formula & space group & system & observed & functional & remark & result \\
\hline
O6 Pb1 Ru1 Te1(11$\bar{2}$0) surface & P312 & d$_{slab}$ = 10.5 Å & - & HSE06 & - & max. atomic spin moment m$_s$ 1.500 μB \\
gadolinium oxytelluride(101) surface & I4/mmm & d$_{slab}$ = 11.2 Å & - & PBEsol+SOC & - & max. atomic spin moment m$_s$ 6.731 μB; magnitude of the largest atomic orbital magnetic moment 0.027 μB \\
Co2 Ni1 Pt3(0001) surface & P$\bar{3}$m1 & d$_{slab}$ = 6.4 Å & - & r2SCAN+rVV10 & - & max. atomic spin moment m$_s$ 2.145 μB \\
Ba3 Fe1 O6 Sb2(10$\bar{1}$0) surface & P$\bar{3}$m1 & d$_{slab}$ = 15.0 Å & - & HSE06 & not the ground state & max. atomic spin moment m$_s$ 3.920 μB \\
DyCuAs2 & P4/nmm & - & ordered moment 10 μB (ZrCuSi2 type, for Dy, 2.5 K, neutron powder diffraction) & PBEsol & - & max. atomic spin moment m$_s$ 4.695 μB \\
GdNbO4 & C2/c & (010) surface, 11.0 Å film & - & HSE06 & - & max. atomic spin moment m$_s$ 6.937 μB \\
orthorhombic europic fluoride(010) surface & - & d$_{slab}$ = 10.5 Å & - & HSE06 & - & max. atomic spin moment m$_s$ 5.949 μB \\
Ba1 Ir1(11$\bar{2}$0) surface & R$\bar{3}$m & d$_{slab}$ = 4.4 Å & - & PBEsol & - & max. atomic spin moment m$_s$ 0.000 μB \\
FeBi2F8 & C2/m & (010) surface, 7.3 Å film & - & HISS & - & max. atomic spin moment m$_s$ 3.587 μB \\
Cs2 Mn1 O4 Rb1(100) surface & Imm2 & d$_{slab}$ = 15.7 Å & - & HISS & - & max. atomic spin moment m$_s$ 1.710 μB \\
VPd3 & Pm-3m & - & - & LDA & - & max. atomic spin moment m$_s$ 1.141 μB \\
Be1 Hg2 Te3 & P3m1 & neutral mercury monovacancy ($\mathrm{V_{Hg}}$) (site 1 of 4), 36-atom host supercell & - & PBEsol+D3(BJ) & - & max. atomic spin moment m$_s$ 0.000 μB \\
Li2FeBr4 & Cmmm & - & - & TASK & - & max. atomic spin moment m$_s$ 3.675 μB \\
Co1 I2 O6 & P2$_1$ & - & - & r2SCAN & - & max. atomic spin moment m$_s$ 2.632 μB \\
CsLiCu2Br4 & I222 & neutral Cu vacancy, 32-atom cell & - & LDA & - & max. atomic spin moment m$_s$ 0.325 μB \\
weberite Na$_2$NiGaF$_7$ & - & - & - & WC & not the ground state & max. atomic spin moment m$_s$ 1.668 μB \\